formula	symmetry	system	theory	remark	result	experiment
hexagonal V2Rb2CsF9	P63/mmc	-	r²SCAN	-	net magnetization 0.29 μB per atom	-
monoclinic MoSi3C4	Cm	ε_[001] = -3%, uniaxial	GGA-PBE	-	d_max from C to its first coordination shell 2.123 Å; ⟨ε⊥⟩ 0.742 %	-
KLaTiO4	P4/nmm	-0.8% biaxial strain in the (001) plane	HSE	-	calculated energy band gap 4.12 eV	unstrained KLaTiO4 (P4/nmm): band gap = 4.09 eV (powder)
rhombohedral WIn6O12	R-3	ε_[11-20] = -1%, uniaxial	r²SCAN	-	E_strained − E_unstrained 0.695 meV/atom; σ (uniaxial, tension positive) -1.618 GPa	-
cubic ordered Rb0.5Li0.5TaO3	Fm-3m	under 2.5 GPa	PBE0@PBE	-	calculated minimum vertical band gap 4.680 eV	-
Ag	-	-	LDA	-	C44 58.22 GPa	C44 = 46 GPa (fcc, single crystal)
B2 CoAl	Pm-3m	+0.75% uniaxial strain along [001]	MEAM (force field)	-	lowest q = 0 optical phonon frequency ν_opt (minus sign if imaginary) 296.2 cm⁻¹	-
orthorhombic ordered Si0.5Ge0.25Sn0.25	Pmm2	ε_[001] = +2%, uniaxial	PET-OMAD-S (machine-learned potential)	-	E_strained − E_unstrained 1.782 meV/atom; σ (uniaxial, tension positive) 1.266 GPa	-
inverse Heusler Mn2CoGe	F-43m	+1% uniaxial strain along [001]	LDA	-	net magnetization 0.75 μB per atom	unstrained Mn2CoGe (F-43m): saturation moment per atom = 0.7475 μB (polycrystal, 5 K, SQUID)
triclinic ZrCaNa2O4	P1	-	MACE-MPA-0+D3(BJ) (machine-learned potential)	-	shear modulus (VRH average) 61.08 GPa; polycrystalline Young's modulus (Hill) 149.5 GPa; max. Γ phonon freq. (computed cell) 601.5 cm⁻¹; total energy with respect to the C2/m-ordered phase 5.603 meV/atom	-
tetragonal FeLaSi	P4/nmm	ε_[110] = +0.5%, uniaxial	GGA-PBE	-	cell volume per atom 20.4 A^3/atom	-
rock-salt TiN	Fm-3m	+1% uniaxial strain along [001]	GFN1-xTB (tight binding)	without LO-TO splitting	top zone-centre optical mode 290 cm⁻¹	-